Calculated properties

Compound, Space group, System, Theory, Result, lab value
BeGa4P4Se, No. 31, -, a search for surface states (r2SCAN), calculated gap at the face 1.84 eV, -
Mg20Sb13, No. 147, -, r2SCAN+rVV10, bulk modulus 46 GPa, -
(10-17)-oriented TiTa2W3Re4 surface, No. 166, -, r²SCAN, surface energy 3.59 J/m2, -
La3AsTe3, P213, -, PBEsol, volume 29.6 Å³/atom, -
Sn7Nb12O44, P-1, (010) surface, r²SCAN, surface energy 1.18 J/m2, -
(01-12)-oriented Bi6Al5IrW6O36 surface, No. 150, -, r²SCAN, surface energy 0.69 J/m2, -
2H-moly disulfide, -, -, rev-vdW-DF2, "highest zone-centre line's slope with pressure 3.77 cm⁻¹ per GPa; highest zone-centre line's Grüneisen parameter 0.28; highest Raman-active line's slope with pressure 4.19 cm⁻¹ per GPa; least Grüneisen parameter of a zone-centre line above 50 cm⁻¹ 0.14; bulk modulus under hydrostatic pressure 35 GPa; highest vibration at Γ, without the longitudinal shift 464 cm⁻¹", "highest zone-centre phonon = 470 cm⁻¹ (300 K, infrared reflectivity)"
TaSi38BC40, No. 25, -, r2SCAN+rVV10, volume 10.3 Å³/atom, -
(0 0 1)-oriented W3Re2O16 surface, No. 5, -, r2SCAN+U+rVV10, semilocal ionisation energy 8.80 eV; semilocal electron affinity 6.02 eV, -
Li2Zr7N10, No. 12, -, r²SCAN, density 5.08 g/cm³; cohesive energy 6.44 eV/atom, -
Na2Sr3(O2)4, No. 2, -, HSE06, calculated band gap 5.03 eV, -
Sr3Lu(BO3)3, P1, -, HSE06, volume 13.4 Å³/atom, -